formula, space group, experiment, functional, remark, formation energy [eV/atom]
rhombohedral ordered PtGe₀.₂₅Si₀.₇₅, R3m, -, vdW-DF-cx, doubtful: it includes the strain energy of another functional's geometry, -0.48
vacancy-ordered double perovskite rubidium hexabromostannate, Fm3̄m, -, DFT-LDA, -, -1.65
monoclinic Pb₄SSeTe₂, C2, -, GGA-PBE, -, -0.46
Cd5S3SeTe, Imm2, -, GGA-PBE, -, -0.58
monoclinic VScLiS₄, P2/m, -, GGA-PBEsol, -, -1.31
tetragonal Sn₂CaSrO₆, P4/mmm, -, GGA-PBEsol, -, -2.21
trigonal In₈P₂As₃Sb₃, P3m1, -, DFT-LDA, -, -0.13
tetragonal ordered Mg₀.₅Zn₂.₅P₂, P4̄2m, -, GGA-PBE, -, -0.09
Cu6SnPb, Pmm2, -, GGA-PBE, doubtful: it includes the strain energy of another functional's geometry, 0.10
cubic AuNi₃, Pm3̄m, -, GGA-PBEsol, -, 0.08
cubic zinc phosphide (Zn₃P₂), Pn3̄m, "Zn3P2 (P42/nmc): formation enthalpy = -160 kJ/mol (298 K, thermochemical tables)", PW91, -, 0.04
TlSe-type thallium indium disulfide, -, -, WC, -, -0.56
trigonal ordered VS₀.₂₅Se₁.₇₅, P3m1, -, DFT-LDA, doubtful: it includes the strain energy of another functional's geometry, -0.77
Ge3SSeTe, P3m1, -, WC, -, -0.21
cubic SnCdLi₂, Fm3̄m, -, r²SCAN, -, -0.32
rhombohedral AgLi₄Cl₅, R3̄m, -, PET-OMAD-S (machine-learned potential), -, -1.57
orthorhombic Ge₇S₂Se₅, Immm, -, PET-MAD-S 1.6 (machine-learned potential), -, -0.14
monoclinic ordered Ga₀.₅Al₀.₅N, Cm, -, PET-OMAD-S (machine-learned potential), -, -1.05
orthorhombic Pb₇C, Amm2, -, MACE-MPA-0 (machine-learned potential), doubtful: it relaxed to a cell whose proportions differ from the given one's by over 8%, 0.52
GeSiCSn, P3m1, -, GGA-PBEsol, doubtful: it includes the strain energy of another functional's geometry, 0.40
hexagonal WPBr, P6̄m2, -, PBE+D3(BJ), -, 0.12
EuSiN2, P3m1, -, PET-OMat-S (machine-learned potential), -, -0.67
tetragonal GaPb₂SbO₆, P4/mmm, -, r²SCAN, -, -1.53
rhombohedral In₄CdAs₄S, R3m, -, GGA-PBEsol, -, -0.27
rhombohedral LiHV₂O₆, R3, -, GGA-PBEsol, -, -2.02
cubic ordered Sn₀.₁₂₅Si₀.₈₇₅, P4̄3m, -, PET-OMAD-S (machine-learned potential), -, 0.07
rhombohedral NbHfSi₂, R3̄m, -, GGA-PBEsol, -, -0.43
orthorhombic SnGe₂SiO₈, Cmm2, -, SevenNet-0+D3(BJ) (machine-learned potential), -, -1.96
tetragonal tantalum tetratelluride (TaTe₄), P4/mcc, -, GGA-PBEsol, -, -0.26
rhombohedral Zn₃Cd₂S₄Se, R3m, -, GGA-PBE, -, -0.69
orthorhombic In₂Sb₂SeSTe₄, Imm2, -, GGA-PBEsol, -, -0.13
rhombohedral BiGaZn₆, R3̄m, -, PET-MAD-S 1.6 (machine-learned potential), -, 0.15